Calculated properties

Mo1 W2 (#69)
functional: DFT-PBEsol
near-Fermi-level density of states (DOS, window half-width ≈ 0.2 eV): 0.491 states/eV per atom
mean Fermi speed: 7.861 10⁵ m/s

scheelite-type hafnium germanate, point defect Zr<sub>Hf</sub>, 1 in 4
functional: DFT-PBE
unit-cell parameter a: 4.894 Å
c: 10.62 Å
⟨d<sub>NN</sub>⟩ (dopant site, 8-fold coordination): 2.220 Å
relative change in volume per atom: 0.475 %

titanium orthosilicate (#3)
functional: HSE03
computed widest DOS gap near the Fermi level E<sub>F</sub>: 5.319 eV
computed E<sub>gap</sub> (HOMO-LUMO): 5.319 eV

Mo4Te3SSe4, sheet
functional: DFT-r2SCAN
remark: doubtful
EA: 3.80 eV

Pt2Mo-type MoNi<sub>2</sub> (110) (#71), 10.5 Å film
functional: DFT-PBEsol
vacuum work function: 5.02 eV

InBAs2 (P3m1)
functional: DFT-PBEsol
unit-cell parameter a: 3.764 Å
c: 6.573 Å
volumetric mass density: 5.671 g/cm³
mean NN distance: 2.228 Å
minimum interatomic distance: 2.063 Å

In2PSb (R-3m), Sn substituting for Sb, 25% Sn
functional: DFT-r2SCAN
near-Fermi-level density of states (DOS, window half-width ≈ 0.4 eV): 0.403 states/eV per atom

B4 Fe2 Mo1 (001) (#71), 18.8 Å film
functional: DFT-PBEsol
mean NN distance: 1.934 Å
slab thickness between the outermost nuclei: 17.06 Å
minimum interatomic distance: 1.779 Å

ordered Si<sub>0.5</sub>Ge<sub>0.5</sub> (#6)
functional: vdW-DF2
computed widest DOS gap near the Fermi level E<sub>F</sub>: 0.400 eV
computed E<sub>gap</sub> (HOMO-LUMO): 0.400 eV
measured: Si0.5Ge0.5 (alloy, amorphous): optical gap 1.45 eV (film, hydrogenated a-Si,Ge:H, about 50 at.% Ge, glow discharge, Tauc plot)

ordered Cd<sub>0.25</sub>Mg<sub>0.5</sub>Zn<sub>0.25</sub>O (#38), point defect Al<sub>Zn</sub>, 1 in 4
functional: DFT-PBEsol
substitutional energy: -2.98 eV

Ca2Sn (Pnma)
functional: rev-vdW-DF2
computed band gap: 0.00 eV
measured: band gap 0.9 eV (298 K)

TaNb2Ru9 (P-3m1), (0001) surface, 20.0 Å film
functional: DFT-PBEsol
near-Fermi-level density of states (DOS, window half-width ≈ 0.2 eV): 1.082 states/eV per atom

Ge2 Si2 Ta1 Ti1 (110) (#22), 6.3 Å film
functional: DFT-PBEsol
surface energy per unit area: 1.97 J/m2

4H-SnS2 (P63mc), sheet, 2 layers
functional: DFT (LDA)
computed band gap: 1.26 eV
measured: bulk SnS2 (4-layer polytype, P63mc): band gap 2.22 eV (optical absorption)

ilmenite nickel titanate
functional: BLYP
remark: not the ground state
magnetic moment per atom: 0.40 μB per atom
measured: saturation moment per atom 0.446 μB (in a saturating field, 1.5 K, pulsed-field magnetisation)

molybdenum (110) (#229), 11.1 Å film
functional: WC
near-Fermi-level density of states (DOS, window half-width ≈ 0.2 eV): 0.804 states/eV per atom